Calculated properties

Calculations on Bi9Zn2Br9 [P321] with HSE06 yield a theoretical energy band gap of 0.9 eV.

With DD-r2SCANH with spin-orbit coupling, we obtain for RbAlP2O6F2 [P-3m1] a theoretical energy band gap of 9.7 eV.

With DD-RSH-CAM with spin-orbit coupling, we obtain for PbMg2I6 [P-31m] a theoretical energy band gap of 3.7 eV.

With HSE06, we obtain for BaLaYMgPo5 [Cmc21] a theoretical energy band gap of 1.1 eV.

With r2SCAN+rVV10, we obtain for Na2ZrCl6 (sodium hexachlorozirconate(IV)) [R-3] a theoretical energy band gap of 4.0 eV.

Calculations on SrS2 [I4/mcm] with DD-RSH-CAM with spin-orbit coupling yield a theoretical energy band gap of 3.0 eV. Experimentally, SrS2 (C2/c) has a band gap of 2.47 eV (nanostructure, diffuse reflectance).

Calculations on BaPd2 [P6/mmm] with PBE yield a theoretical energy band gap of 0.0 eV.

With HSE06, we obtain for LiGaO2 (lithium metagallate) [Fd-3m] a theoretical energy band gap of 5.8 eV. Experimentally, LiGaO2 (Pna21) has a band gap of 5.2 eV.